{"compound": "Co8Fe4SnSi3", "space_group": "Pm-3m", "method": "PBEsol+DMFT", "largest long-lived d-shell local moment in the paramagnetic state [Bohr magnetons]": 2.545, "highest instantaneous on-site magnetic moment of the d electrons [Bohr magnetons]": 2.738}
{"compound": "GeH4", "space_group": "C2/c", "system": "at p = 2 GPa", "method": "r²SCAN-L", "hole effective mass (harmonic mean over directions) [m0]": 0.913}
{"compound": "Zr2Pt2GaBi", "space_group": "I-42d", "method": "HSE06", "cell volume per atom [Å³/atom]": 21.1}
{"compound": "C22F14", "space_group": "C2/m", "system": "at 4 GPa", "method": "LDA", "cell volume per atom [Å³/atom]": 9.8, "lab value": "C22F14 (C2/m) at ambient pressure: volume = 12.50 Å³/atom (diffraction)"}
{"compound": "SrPtO3", "space_group": "Cmcm", "method": "SCAN+rVV10", "calculated min. direct gap [eV]": 1.549}
{"compound": "Sr2MnF6", "space_group": "Cmce", "method": "SevenNet-0 (machine-learned potential)", "remark": "without LO-TO splitting", "highest optical phonon frequency at Γ [cm⁻¹]": 386}
{"compound": "Cd5ZnS5Se", "space_group": "Cm", "method": "LDA", "electron effective mass [m0]": 0.10}
{"compound": "Au2SiSe3", "space_group": "Cmc21", "system": "keeping the Ag2SiSe3 lattice", "method": "r²SCAN", "electron effective mass [m0]": 0.42}